DFT results

Formula, Symmetry, System, Functional, Remark, Result, expt.
Lu2SbSe3I3, Cm, "gap: HSE06, wavelength: 589, thickness: 500", r2SCAN, -, calculated E_P at the smallest direct gap 0.72 eV, -
Rb2OSeCl4, Cmcm, -, "G0W0@r2SCAN, before the exciton", -, calculated fundamental gap from G0W0 without electron–hole interaction 5.36 eV, -
PmMg4Zn2, Fmmm, -, r2SCAN, -, ΔH_f -0.14 eV/atom, -
lithium tantalum oxide Li3TaO4, C2/c, -, HSE06, -, calculated E_g^dir 6.25 eV, "Li3TaO4 (alloy, Fm-3m): smallest direct gap 4.95 eV (diffuse reflectance)"
low-temperature Ni3Sn2, -, -, PBE, -, ΔH_f -0.25 eV/atom, "Ni3Sn2 (NiAs type, P63/mmc): formation enthalpy -157 kJ/mol (298 K)"
Cr4GeS8, F-43m, -, r2SCAN, -, magnetic moment per atom 0.00 μ_B/atom, -
TlSrPbTaO6, P2_1, -, DD-r2SCANH with spin-orbit coupling, -, calculated bandgap 3.72 eV, -
yttrium gold telluride YAuTe2, P3m1, -, r2SCAN+rVV10, -, ΔH_f -0.95 eV/atom, -
ScCo2, Fd-3m, -, PBE, -, B_0 142 GPa, -
TlPbBiF6, Imm2, -, G0W0@r2SCAN (with r2SCAN's spin-orbit coupling added), -, "calculated spin-orbit-corrected G0W0 minimum direct gap 6.08 eV; calculated direct QP gap minus fundamental QP gap (G_0W_0, SOC included) 0.27 eV", -
cesium thallium tin telluride CsTlSn2Te6, P1, -, r2SCAN, -, calculated bandgap 1.10 eV, -
thallium ruthenium oxide TlRuO3, R-3, -, r2SCAN, -, maximum local moment m_max 1.35 μB; saturation magnetic polarisation J_s 0.00 T; E(lowest non-FM order) − E(FM) -253 meV per magnetic atom, -
1T-HfS2, -, -, r2SCAN+rVV10, -, magnetic moment per atom 0.00 μ_B/atom, -
Yb-Au-Sn compound YbAuSn, P-62m, -, PBE, -, magnetic moment per atom 0.00 μ_B/atom, -
SrTh2O2N2, R-3m, -, r2SCAN+rVV10, -, magnetic moment per atom 0.00 μ_B/atom, -
strontium nickel fluoride SrNiF5, P4_2/mmc, -, r2SCAN+U, -, maximum local moment m_max 0.90 μB; saturation magnetic polarisation J_s 0.00 T; E(lowest non-FM order) − E(FM) -92.9 meV per magnetic atom, -
Mn2CrI7, R-3m, -, r2SCAN+rVV10, -, volumetric mass density 4.82 g cm⁻³; cohesion energy 2.65 eV/atom; total density of states (TDOS) at E_F 0.138 per eV per atom, -
BaZnOTe, P6_3mc, -, HSE06, -, calculated bandgap 2.93 eV, -
platinum telluride PtTe, R-3m, -, r2SCAN+rVV10, -, volumetric mass density 11.26 g cm⁻³; cohesion energy 4.53 eV/atom; total density of states (TDOS) at E_F 0.493 per eV per atom, -
cesium lutetium chloride Cs3LuCl6, Fm-3m, -, r2SCAN, -, mean atomic volume 39.3 Å^3/atom, -
vanadium tungsten gallium carbide V4WGaC4, P-6m2, -, r2SCAN, -, shear modulus of elasticity 193 GPa; tensile modulus 463 GPa, -
lanthanum copper zinc phosphide LaCuZnP2, P3m1, -, PBE, -, ΔH_f -0.80 eV/atom, -
lithium chromium niobium fluoride Li3Cr5NbF18, P321, -, r2SCAN+U, the magnetic order is undecided, magnetic moment per atom 0.30 μ_B/atom, -
lithium vanadium sulfide Li3VS4, I-42m, -, r2SCAN, -, mean atomic volume 20.6 Å^3/atom, -